Benchmark for monoclinic RbTaO3 (C2/m)

Volume. Calculations give 16.74 Å³/atom with HSE06, 16.55 Å³/atom with PBEsol, 17.27 Å³/atom with SevenNet-l3i5 (machine-learned potential), 16.66 Å³/atom with r2SCAN, 17.17 Å³/atom with PBE, 16.42 Å³/atom with r²SCAN+rVV10 and 16.52 Å³/atom with PET-OMAD-S (machine-learned potential). Experiment gives 16.53 Å³/atom (diffraction).